When Hf1 O3 Pb1 [Pbam] is calculated with AM05, the theoretical minimum vertical gap between the valence and conduction bands is 2.76 eV. In the lab, Hf1 O3 Pb1 (Pbam) shows a band gap of 3.4 eV (perovskite, optical measurement).